DFT results

MACE-MPA-0 (machine-learned potential) gives the (010) surface of IrTe2 [C2/m] (4.0 Å film) a surface energy γ of 0.58 J/m². DFT (PBEsol) predicts that ordered ZnS<sub>0.8</sub>Te<sub>0.2</sub> [I-4m2] has a m<sub>e</sub>* of 0.13 m₀. DFT (PBE) gives the (110) surface of B2 ScRu [Pm-3m] (9.1 Å film) a surface energy γ of 1.86 J/m². PET-OMat-S (machine-learned potential) gives ordered Sn<sub>0.5</sub>Ge<sub>0.25</sub>Si<sub>0.25</sub> [R3m] a lowest ω<sub>opt</sub>(Γ) (< 0 if imaginary) of 42.95 cm-1. DFT (PBEsol) gives InAlO<sub>3</sub> [R32] an atomic volume of 10.6 Å³/atom. revPBE predicts that the neutral hydrogen interstitial in Sr<sub>2</sub>TiTaO<sub>6</sub> [P4/mmm] (supercell of 30 atoms) has a density of states N(E) averaged over approximately E<sub>F</sub> ± 0.4 eV of 0.238 states/eV per atom. PET-OMat-S (machine-learned potential) predicts that ordered Sc<sub>0.8</sub>In<sub>0.2</sub>N [I4/mmm] (remark: without LO-TO splitting) has a highest Γ-point phonon frequency of 614 cm-1. DFT (PBE) predicts that the neutral zinc vacancy (site 6 of 7) in ordered Mg<sub>0.125</sub>Zn<sub>0.875</sub>O [P3m1] (48-atom simulation cell, with respect to the elemental phases) has a defect formation energy of 5.27 eV. PBE+D3(BJ) predicts that a sheet of As [Cmce] (4 layers) has an average nearest-neighbor distance ⟨d<sub>NN</sub>⟩ of 2.487 Å, a geometric thickness (center to center of the outermost atoms) of 18.69 Å and a mean layer spacing of 5.418 Å. LAK predicts that Ge substituting for As in Ga4N3As [P3m1] (1 in 4) has a density of states N(E) averaged over approximately E<sub>F</sub> ± 0.4 eV of 0.070 states/eV per atom. DFT (PBEsol) predicts that perovskite CaZrS<sub>3</sub> [Pnma] (remark: doubtful: it includes the strain energy of another functional's geometry) has an E<sub>f</sub> of -1.82 eV/atom. HSE06 hybrid DFT predicts that the (11-20) surface of CuPt-ordered In2SbAs [R3m] (4.4 Å film) has a calculated minimum direct band gap of 2.147 eV. In experiments on InAs0.50Sb0.50 (alloy, zinc blende, F-43m), the band gap is 0.11 eV (film, 5 K, magneto-infrared transmission). DFT-LDA predicts that silicon substituting for indium (site 2 of 3) in ordered InP<sub>0.6</sub>As<sub>0.4</sub> [I-4m2] (doped with 20% silicon) (remark: doubtful) has a net spin magnetic moment per cell of 0.331 μ_B and a largest on-site spin moment of 0.220 μ_B. PBE+D3(BJ) predicts that a neutral S-on-Se antisite in SnSSe [P63mc] (under +1.6% of biaxial strain in the (0001) plane (on the ordered crystal's own axes), 24-atom cell, from the pure elements) has a defect formation energy of -0.23 eV. HSE06@PBE predicts that the (001) surface of rock-salt NaF [Fm-3m] (11.6 Å film) has an EA of 0.87 eV. r2SCAN meta-GGA predicts that the (10-10) face of hexagonal NiSe (15.8-Å-thick slab) has a work function φ of 5.21 eV. DFT (PBE) predicts that the (100) face of rutile VO<sub>2</sub> [P4<sub>2</sub>/mnm] (11.3-Å-thick slab) has a total magnetic moment per atom of 0.34 μB/atom. PBE+D3(BJ) gives BiSbSe<sub>2</sub>Te [C2/m] (remark: doubtful: the gap is so narrow that the bands may be inverted) a m<sub>e</sub>* of 0.10 m₀. LAK predicts that the (010) face of ordered Sn<sub>0.5</sub>Ge<sub>0.5</sub>O<sub>2</sub> [Cmmm] (13.1-Å-thick slab) has an ionization potential (IP) of 7.80 eV. HSE06@PBE predicts that ordered CdTe<sub>0.5</sub>Se<sub>0.5</sub> [Cm] has a calculated bandgap of 1.16 eV. DFT-LDA predicts that Li<sub>2</sub>IrGa [F-43m] has a density of states N(E) averaged over approximately E<sub>F</sub> ± 0.4 eV of 0.286 states/eV per atom. MACE-MPA-0 (machine-learned potential) gives the (001) face of Ni<sub>2</sub>Cu<sub>3</sub> [Immm] (12.4-Å-thick slab) a surface energy γ of 1.64 J/m². DFT (PBE) predicts that the (111) surface of L12 Pt3Mn [Pm-3m] (9.1 Å film) (remark: doubtful) has a density of states N(E) averaged over approximately E<sub>F</sub> ± 0.2 eV of 0.987 states/eV per atom. r2SCAN meta-GGA predicts that oxygen substituting for nitrogen (site 3 of 4) in Ta<sub>5</sub>NbN<sub>6</sub> [Pmm2] (substituted fraction x = 1/12) has a density of states N(E) averaged over approximately E<sub>F</sub> ± 0.4 eV of 0.128 states/eV per atom.